Compound & Space group & Method & Result & expt. \\
\hline
Sn2ZnNa2S6 & Fdd2 & HSE06+D3 & formation energy -0.8 eV/atom & - \\
Sr2SnS3F2 & Pnma & RPBE & lattice constant a 6.119 Å; lattice constant b 19.368 Å; lattice constant c 6.184 Å & a = 5.936, b = 18.842, c = 5.949 Å (diffraction, on the paper's own axes) \\
hexagonal cerium(III) oxide & - & HSE06+D3 & computed least direct gap 2.79 eV & band gap = 2.4 eV (optical measurement) \\
orthorhombic calcium bromide & - & r²SCAN+D3 & volume 32 Å³/atom & volume = 32.74 Å³/atom (diffraction) \\
ferroelectric sodium nitrite & - & DFT (LDA) & computed band gap 2.3 eV & optical gap = 3.14 eV (293.15 K, optical absorption edge) \\
spinel zinc ferrite & Fd-3m & r²SCAN+D3 & volume 11 Å³/atom & volume = 10.74 Å³/atom (diffraction) \\
monoclinic lanthanum vanadate & - & LAK & formation energy -3.3 eV/atom & - \\
antifluorite Rb2O & Fm-3m & vdW-DF3-opt2 & formation energy -1.1 eV/atom & formation enthalpy = -339 kJ/mol (298 K, Kubaschewski thermochemical tables) \\